Calculated properties

When rhombohedral MgCdZnTe3 (#160) is calculated with DFT (PBEsol), the incompressibility is 41 GPa. We ran BLYP on monoclinic NaLi2Nb3O6 (#8) (remark: doubtful) and found that its electron effective mass m* is 1.59 m_e. We ran HISS on CrB-type YSi (Cmcm) and found that its theoretical bandgap energy is 0.00 eV. Measurements on it find a band gap of 0 eV (metallic, no gap). When orthorhombic MgSiN2 (Pna21) (+0.75% biaxial strain in the (100) plane) is calculated with r2SCAN meta-GGA, the a-axis lattice constant is 5.245 Å, the length of lattice vector b is 6.502 Å, the length of lattice vector c is 5.022 Å, the ρ_calc is 3.118 g/cm^3, the average nearest-neighbor distance is 1.827 Å and the minimum first-shell distance around Mg is 2.073 Å. When MgSiN2 (Pna21) is measured, a = 5.282, b = 6.459, c = 4.986 Å (293 K, powder XRD, on the paper's own axes). When unstrained MgSiN2 (Pna21) is measured, the density is 3140 kg/m³ (ceramic, 300 K). When cubic HfZr3Ru4Sb4 (#215) is calculated with r²SCAN+SOC, the near-Fermi-level density of states (DOS, window half-width ≈ 0.4 eV) is 1.049 states/eV per atom and the ΔH_mix relative to HfRuSb (F-43m) and ZrRuSb (F-43m) is -0.258 meV/atom. We ran SevenNet-0 (machine-learned potential) on trigonal MgCdHg4Te6 (#156) and found that its heat of formation is -0.35 eV/atom. We ran rMS-RPBEl on orthorhombic AgPt3 (#47) (remark: doubtful: it includes the strain energy of another functional's geometry) and found that its heat of formation is 0.06 eV/atom. We ran DFT (PBEsol) on tetragonal Ca2Ag (#140) and found that its mean atomic volume is 29.7 Å³/atom. When rhombohedral Hf2SnN (#160) is calculated with HSE12s, the mean atomic volume is 16.6 Å³/atom. We ran HSE06 hybrid DFT on rhombohedral ScIn2AlN4 (#166) (external pressure of 4 GPa) and found that its theoretical bandgap energy is 2.99 eV. When orthorhombic RbKAlF5 (#47) is calculated with SevenNet-0 (machine-learned potential), the mean atomic volume is 18.0 Å³/atom. We ran BLYP on triclinic TlGaCl5F (#1) and found that its electron effective mass m* is 0.49 m_e. When monoclinic CsRb2Ir3S6 (#8) (-1% equibiaxial strain in (001)) is calculated with HSE06 hybrid DFT, the a-axis lattice constant is 6.364 Å, the length of lattice vector b is 11.02 Å, the length of lattice vector c is 7.569 Å, the ρ_calc is 6.991 g/cm^3, the average nearest-neighbor distance is 2.601 Å and the minimum first-shell distance around Ir is 2.377 Å. We ran DFT (PBEsol) on Hf2CrPd (Fm-3m) and found that its lowest optical phonon frequency at Γ (imaginary shown as negative) is 147.8 cm-1. We ran DFT (PBEsol) on AgZn2AlSO3 (Cm) and found that its vL (polycrystal) is 5.350 km s⁻¹, its transverse sound velocity vt of the polycrystalline aggregate is 2.319 km s⁻¹ and its Debye temperature from elastic wave velocities is 326.0 K. We ran HSE06 hybrid DFT on monoclinic SnSi3Ge6 (#8) and found that its mean atomic volume is 23.1 Å³/atom. We ran PET-OMat-S (machine-learned potential) on tetragonal WIrCu (#129) and found that its heat of formation is -0.04 eV/atom. We ran sX-LDA on rhombohedral H3OI (#160) (remark: doubtful: it relaxed to a cell whose proportions differ from the given one's by over 8%) and found that its theoretical bandgap energy is 4.35 eV. When orthorhombic Mg4TeS2Se (#25) is calculated with r2SCAN meta-GGA, the heat of formation is -1.43 eV/atom. We ran PET-MAD-S 1.6 (machine-learned potential) on rhombohedral CsYS2 (#166) and found that its heat of formation is -2.20 eV/atom. When half-Heusler LuNiSb (#216) (external pressure of 8 GPa) is calculated with PET-OMAD-S (machine-learned potential), the incompressibility is 139 GPa. When tetragonal In2GaP2As (#119) (-1.5% equibiaxial strain in (001)) is calculated with BEEF-vdW, the E_strain is 3.369 meV/atom and the average in-plane stress (σxx + σyy)/2 (tensile > 0) is -1.373 GPa. We ran DFT (PBEsol) on cubic Y3ScPt4Sb4 (#215) and found that its heat of formation is -1.22 eV/atom. We ran r²SCAN+D3(BJ) on tetragonal Bi3S3O2 (#139) (+0.8% equibiaxial strain in (001)) and found that its out-of-plane strain ε⊥ for the (001) orientation is -0.598 %.